Simulation summary

Within PET-OMAD-S (machine-learned potential), ScYN2 (Pmmn, #59) is found to have a V/N of 12.7 Å^3/atom.
Within DFT-HSE06, orthorhombic nickel germanide (-2% (001) biaxial strain) is found to have a V/N of 12.9 Å^3/atom. When unstrained NiGe (Pnma) is measured, the volume is 13.40 Å³/atom (diffraction).
half-Heusler HfIrAs was studied in PET-OMat-S (machine-learned potential), where its ΔHf equals -0.89 eV/atom.
Ti4PAsBi2 (P2/m) was studied in DFT-r2SCAN (remark: without LO-TO splitting), where its ω_max(Γ) equals 429 1/cm.
YInCO (P63mc, #186) was studied in MACE-MPA-0+D3(BJ) (machine-learned potential), where its bulk modulus B0 equals 116 GPa.
Sr2BaAl (P4mm, #99) was studied in r2SCAN+SOC, where its ΔHf equals -0.07 eV/atom.
Within r2SCAN+D3(BJ), La2Y2O (P4/mmm, #123) is found to have a V/N of 26.5 Å^3/atom.
Within PET-OMat-S (machine-learned potential), BeAg2TiS4 (I-42m, #121) (under uniaxial strain of -3% in the [100] direction, other dimensions fixed) is found to have a lowest zone-centre optic mode frequency (negative when imaginary) of 47.20 1/cm.
Within HSEsol, Mg5ZnSe (P4/mmm, #123) is found to have an average DOS within approximately ±0.2 eV of the Fermi level of 0.351 states/eV per atom.
B12AsP (R3m, #160) was studied in DFT-PBEsol, where its theoretical E_gap equals 2.50 eV.
Within MACE-MPA-0 (machine-learned potential), Na2H2ClF3 (Pm, #6) (+1.5% (001) biaxial strain) is found to have a strain energy of 0.815 meV per atom and a mean biaxial stress (tension positive) of 0.554 GPa.
Within DFT-r2SCAN, MgPtPdAu (Pmmm, #47) is found to have a V/N of 15.8 Å^3/atom.
Within DFT (LDA), GeSbS3 (R-3) is found to have a V/N of 22.3 Å^3/atom.
Within DFT-HSE06, Pb2Hg2Zn3Te7 (R3m, #160) (constrained to the Cd2Hg2Zn3Te7 lattice) is found to have a theoretical Eg (direct) of 1.292 eV.
AgAsSnS4 (Imma, #74) was studied in DFT-r2SCAN, where its electron effective mass m* equals 0.35 m_e.
CsLiZnTe2 (I-4m2, #119) was studied in PET-OMAD-S (machine-learned potential), where its bulk modulus B0 equals 21 GPa.